Calculations on a substitutional Ir impurity at the Nb site in fergusonite NbGdO₄ (1 out of 4) with LDA+U (remark: doubtful) yield a total spin magnetic moment of the cell of 26.2 μ_B and a maximum local spin moment of 6.855 μ_B. With BEEF-vdW, we obtain for a neutral vacancy on the Pd sublattice (site 3 of 5) in In₃AuPd₁₂ [P4/mmm] (32-atom supercell) a density of states within about 0.4 eV of the Fermi energy of 0.780 states/eV per atom. Calculations on CrCa₃N₃ [Cmcm] with PBEsol yield a density of states within about 0.4 eV of the Fermi energy of 0.422 states/eV per atom, an electron spin polarization in an energy window around EF of 28.41 % and a maximum local spin moment of 0.509 μ_B. Calculations on SnCo₂Ti [P4/mmm] with PBEsol yield a formation enthalpy of -0.27 eV atom⁻¹. In the lab, SnCo2Ti (Fm-3m) shows a formation enthalpy of -154 kJ/mol, or -0.398 eV/atom (powder, 298 K, high-temperature direct synthesis calorimetry). Calculations on the (1 1 0) surface of CrMo [Pm-3m] (12.7 Å thick) with PBEsol yield a surface energy γ of 3.21 J m-2. Calculations on the (10-10) surface of In2Ga4As3Sb3 [P31m] (12.7 Å film) with r2SCAN yield a calculated band gap of 0.90 eV. Calculations on RuTi₃ [Cmcm] with OFR2 yield a density of states within about 0.2 eV of the Fermi energy of 0.949 states/eV per atom. Calculations on Al₃Ga₂BN₆ [R3] with TASK yield a calculated widest gap in the density of states around EF of 4.590 eV and a calculated electronic gap between occupied and empty levels of 4.590 eV.